InGa5P6 (space group P2); r2SCAN meta-GGA; lattice constant a 5.524 Å; lattice constant b 5.525 Å; lattice constant c 8.733 Å
In₂RhLa (space group Cmcm); r2SCAN meta-GGA; volume 23.2 Å³/atom [experiment: volume 22.85 Å³/atom (diffraction)]
Ti₃TaSi₂Ge₂ (space group Pmm2), Zr replacing Ta, substituted fraction x = 1/4; r²SCAN+SOC; density of states within about 0.4 eV of the Fermi level 0.517 states/eV per atom
Ti₃S₄Se₂ (space group P3m1), As replacing Se (site 2 of 2), substituted fraction x = 1/8; SG4 (remark: doubtful: it includes the strain energy of another functional's geometry); substitution energy 1.54 eV
(112̄0)-oriented ZnAu₃ surface (space group P6̄m2), 4.4 Å thick film; r2SCAN meta-GGA; mean distance to the nearest neighbour 2.626 Å; distance between the film's outermost nuclei 2.835 Å; shortest distance between two atoms 2.561 Å
(100)-oriented RhGeTe surface (space group Pbca), 9.5 Å thick film; r²SCAN+D3(BJ); ionization potential 4.98 eV
(101̄0)-oriented ZnV₂N surface (space group P6₃/mmc), 5.0 Å thick film; HSE06 hybrid DFT; work function 3.95 eV
chalcopyrite zinc silicon arsenide, Mn replacing Zn, substituted fraction x = 1/10; r2SCAN meta-GGA; substitution energy 0.21 eV